Li2H6SeSO10 (space group P1), +0.8% biaxial strain in the (010) plane by GGA-PBEsol → volume 10.0 Å³ per atom
Fe-Pt compound FePt₃ (space group P4/mmm, No. 123), +0.75% biaxial strain in the (001) plane by CHGNet 0.3.0 (machine-learned potential) → volume 14.8 Å³ per atom; vs observed: unstrained FePt3 (Pm-3m): volume 14.42 Å³/atom (diffraction)
magnesium aluminum tin oxide MgAl₂SnO₆ (space group R32, No. 155), at 8 GPa by HSE06@PBE → calculated smallest direct gap 3.428 eV
rubidium niobium oxide Rb₃NbO₈ (space group I-42m, No. 121) by GGA-PBE (remark: without LO-TO splitting) → highest zone-center phonon 882 cm⁻¹; vs observed: highest zone-centre phonon 838 cm⁻¹ (powder, Raman)